According to LDA, BeCdHg2Te4 [P-42m, No. 111] (remark: doubtful: it includes the strain energy of another functional's geometry) has a ΔE_f of -0.22 eV/atom.
At the GW (G0W0 from HSE06) level, InAlP2 [R3m, No. 160] (biaxially strained by +1% in the (11-20) plane) shows a computed lowest direct band-gap energy E_dir of 2.312 eV. In the lab, Al0.5In0.5P (alloy, F-43m) shows a smallest direct gap of 2.61 eV (film, 6e+17 carriers per cm³, p-type cladding layer in laser structure, photoreflectance).
According to PBEsol, B2 MnPd [Pm-3m, No. 221] (biaxially strained by +2.4% in the (001) plane) (remark: not the ground state) has a mean atomic volume of 14.5 Å³ per atom. In the lab, unstrained MnPd (Pm-3m) shows a volume of 15.63 Å³/atom (diffraction).
According to PBEsol, Cs2MgI4 [I4/mmm, No. 139] has a mean atomic volume of 44.7 Å³ per atom.
According to HSE06, Lu2Pt2Al [C2/m, No. 12] has a mean atomic volume of 20.0 Å³ per atom.
According to PBEsol, TiGeO4 [I-4m2, No. 119] has a ΔE_f of -2.41 eV/atom.
At the r2SCAN level, Li2Ba2ZrSe4S [Cm] shows a mean atomic volume of 26.0 Å³ per atom.
At the HSE06 level, Sr2PdAgN [P4/mmm, No. 123] shows a N(E) within ~0.2 eV of E_F of 0.375 states/eV per atom, a G_Hill of 30.12 GPa, a modulus of elasticity (Hill average) of 77.30 GPa, an elastic stiffness constant C11 of 100.5 GPa, an elastic stiffness constant C12 of 19.38 GPa and an elastic stiffness constant C13 of 41.09 GPa.
According to PBEsol, AlGaP2 [Pmn21, No. 31] has a mean atomic volume of 21.4 Å³ per atom.
At the LDA level, Al3NPSb [P3m1, No. 156] shows a mean atomic volume of 18.4 Å³ per atom.
According to r2SCAN, Ta2TiMoP4 [P3m1, No. 156] has a ΔE_f of -0.97 eV/atom.
According to r2SCAN, Pd3Cu2Ge [Cmmm, No. 65] has a distance from germanium to the furthest atom in its first coordination sphere of 2.878 Å.